Simulation summary

SnSi3O8 (C2), +3% biaxial strain in the (001) plane
functional: GGA-PBEsol
remark: doubtful
b-axis lattice constant: 7.396 Å
c-axis lattice parameter: 7.243 Å
minimum first-shell coordination distance d_min of O: 1.616 Å
strain along the (001) plane normal: 0.062 %

carbon disulfide (Cmce), at 0.5 GPa
functional: HSE06+D3
b-axis lattice constant: 5.436 Å
theoretical density: 1.580 g/cm^3
mean distance to the closest neighbouring atom: 1.542 Å
minimum first-shell coordination distance d_min of C: 1.542 Å
longest C bond length in the first coordination shell: 1.542 Å
(V − V_0)/V_0: -9.607 %
expt.: CS2 (Cmce): a = 6.344, b = 5.524, c = 8.997 Å (single crystal, 143 K, single-crystal X-ray diffraction, on the paper's own axes); CS2 (Cmce) at ambient pressure: density = 1.554 g/cm³

C4H5NO4S (P-1)
functional: rVV10
b-axis lattice constant: 7.319 Å
c-axis lattice parameter: 7.550 Å
theoretical density: 1.820 g/cm^3
mean distance to the closest neighbouring atom: 1.217 Å
expt.: a = 6.331, b = 7.472, c = 7.715 Å (150 K, X-ray diffraction, on the paper's own axes)

CoNi3Si4 (Pmc21)
functional: r²SCAN
b-axis lattice constant: 5.659 Å
theoretical density: 6.114 g/cm^3
mean distance to the closest neighbouring atom: 2.258 Å
minimum first-shell coordination distance d_min of Ni: 2.265 Å
longest Ni bond length in the first coordination shell: 2.714 Å

CaCu2O3 (Pmmn), -3% uniaxial strain along [100]
functional: r²SCAN
remark: doubtful
b-axis lattice constant: 10.61 Å
c-axis lattice parameter: 3.449 Å
expt.: CaCu2O3 (Pmmn): a = 9.946, b = 4.079, c = 3.46 Å (on the paper's own axes)

C8H6Cl2N2 (Pca21)
functional: r2SCAN+D3(BJ)
b-axis lattice constant: 5.608 Å
c-axis lattice parameter: 10.34 Å
theoretical density: 1.680 g/cm^3
mean distance to the closest neighbouring atom: 1.242 Å
expt.: a = 13.934, b = 5.64, c = 10.359 Å (293 K, diffraction, on the paper's own axes)

coronene (C24H12), at 2 GPa
functional: r2SCAN+D3(BJ)
remark: doubtful: two programs disagree under rVV10
b-axis lattice constant: 4.487 Å
expt.: C24H12 (P21/c): b = 4.69 Å (on the paper's own axes)

In3Ga2P2As3 (Imm2), -2.4% biaxial strain in the (010) plane
functional: HSE
remark: doubtful: the cell may not be fully relaxed
b-axis lattice constant: 4.203 Å